According to PBEsol, FeB-type YPt has a formation energy of -1.24 eV per atom. Measurements on it find a formation enthalpy of -208 kJ/mol (powder, direct synthesis calorimetry at 1473 K). At the PBE0 level, diiron phosphide [P-62m, #189] shows a formation energy of -0.27 eV per atom. In experiments on it, the formation enthalpy is -160.2 kJ/mol (298 K).